Computed values

## Sr2Bi2Se7 [Imma]
SevenNet-0 (machine-learned potential) results
remark: without LO-TO splitting
highest Γ-point phonon frequency: 163 cm^-1

## VS [Pnma]
DFT-HSE06 results
mean atomic volume: 13.3 Å^3/atom
expt.: volume = 14.11 Å³/atom (diffraction)

## LaAu$_{2}$B$_{2}$C [I4/mmm]
MACE-MPA-0 (machine-learned potential) results
mean atomic volume: 14.9 Å^3/atom

## K$_{2}$BaTa$_{2}$O$_{7}$ [I4/mmm]
r2SCAN+D3(BJ) results
direction-averaged hole mass m$_{h}$ (harmonic mean): 1.677 m_e

## Hf$_{2}$BTe [R$\bar{3}$m]
DFT-r2SCAN results
min. optical phonon freq. at Γ (imag. as negative): 110.3 cm^-1
phonon-limited in-plane resistivity ρ$_{ab}$ at 300 K: 20.69 micro-ohm cm
c-axis resistivity due to electron-phonon scattering at 300 K: 180.5 micro-ohm cm
electron-phonon mass enhancement parameter λ: 0.425
electron mean free path λ (300 K): 6.215 nm

## HfZr4Cu [P4/mmm]
DFT-r2SCAN results
mean atomic volume: 21.2 Å^3/atom

## YSbSe$_{4}$ [P$\bar{1}$], at 0.5 GPa
r2SCAN+D3(BJ) results
mean atomic volume: 28.5 Å^3/atom

## PtNi2Ge4 [R-3m]
DFT-PBEsol results
min. optical phonon freq. at Γ (imag. as negative): 64.92 cm^-1

## WRu$_{4}$Al$_{3}$ [P4/mmm]
HISS results
DOS near E$_{F}$ (about ±0.2 eV): 0.204 states/eV per atom

## Ga$_{5}$PSb$_{4}$ [R3m]
DFT-PBEsol results
heat of formation: -0.13 eV per atom

## Li$_{2}$ZnSnTe$_{4}$ [I$\bar{4}$2m]
optB88-vdW results
remark: doubtful: it includes the strain energy of another functional's geometry
heat of formation: -0.56 eV per atom

## Al$_{2}$SeSBr$_{2}$ [P$\bar{1}$]
rVV10 results
remark: doubtful: it relaxed to a cell whose proportions differ from the given one's by over 8%
mean atomic volume: 27.3 Å^3/atom

## Hf$_{4}$N$_{2}$AsTe [P$\bar{6}$m2]
DFT-HSE06 results
computed electronic band gap: 0.00 eV

## Ge$_{4}$AsP$_{3}$ [I4mm]
DFT (LDA) results
mean atomic volume: 17.7 Å^3/atom

## ScAl$_{3}$N$_{4}$ [P3m1], -0.5% biaxial strain in the (0001) plane
DFT (LDA) results
mean atomic volume: 11.0 Å^3/atom

## Cs$_{2}$AgCl [P4/mmm]
DFT-PBEsol results
heat of formation: -0.90 eV per atom

## LaTeO$_{3}$F [P$\bar{1}$], +1% uniaxial strain along [100], other dimensions held
DFT-HSE06 results
computed direct band gap: 5.179 eV

## Cu$_{2}$GaAlO$_{2}$Se$_{2}$ [C2]
DFT-PBEsol results
heat of formation: -0.93 eV per atom

## AgBSe2 [I-42d]
SevenNet-l3i5 (machine-learned potential) results
mean atomic volume: 19.5 Å^3/atom

## Na$_{2}$YSbTe$_{4}$ [P2/m]
DFT-PBEsol results
min. optical phonon freq. at Γ (imag. as negative): 39.19 cm^-1

## ZrAuAl [Cmcm]
DFT-r2SCAN results
a: 4.433 Å
b-axis lattice constant: 7.670 Å
c-axis length: 6.497 Å
crystallographic density D$_{x}$: 9.476 g/cm^3
average nearest-neighbor distance: 2.715 Å
average distance between Zr and its 14 nearest neighbours: 3.061 Å

## Sc$_{4}$InN$_{2}$S [P$\bar{6}$m2], on the lattice of Sc4InC2S
HISS results
computed electronic band gap: 0.00 eV

## SrHfAu$_{2}$ [P4/mmm], on the lattice of SrHfPd2
DFT (LDA) results
DOS near E$_{F}$ (about ±0.2 eV): 0.756 states/eV per atom

## TlMgAlCl$_{6}$ [P312]
PET-OMat-S (machine-learned potential) results
mean atomic volume: 28.3 Å^3/atom

## Y$_{3}$PS$_{2}$ [P$\bar{3}$m1]
PET-OMat-S (machine-learned potential) results
elastic constant C$_{44}$: 70.57 GPa
ν (Hill average): 0.270
polycrystalline longitudinal sound velocity: 5.724 km/s
v$_{t}$ (polycrystal): 3.214 km/s
Debye characteristic temperature from elastic data: 381.8 K

## YIn$_{2}$AlN$_{4}$ [Pm]
DFT-HSE06 results
computed direct band gap: 2.036 eV

## PbZn3S2Se2 [Cmm2]
DFT-PBEsol results
mean atomic volume: 23.1 Å^3/atom

## Al$_{2}$In$_{2}$GaN$_{5}$ [R$\bar{3}$m]
TASK results
computed direct band gap: 2.816 eV

## CsScGeBr$_{6}$ [P312], +3% shear strain between [11-20] and [0001]
DFT-PBEsol results
energy difference ΔE with respect to the unstrained lattice: 0.514 meV atom⁻¹
tangential stress: 0.139 GPa

## AuIn$_{5}$ [P4/mmm]
DFT-PBEsol results
DOS near E$_{F}$ (about ±0.2 eV): 0.468 states/eV per atom

## Zn$_{4}$As$_{2}$IBr [I$\bar{4}$], +0.8% biaxial strain in the (100) plane
evGW0@r2SCAN results
computed direct band gap: 2.460 eV

## TiCuAg [I4mm]
DFT-r2SCAN results
remark: without LO-TO splitting
highest Γ-point phonon frequency: 250 cm^-1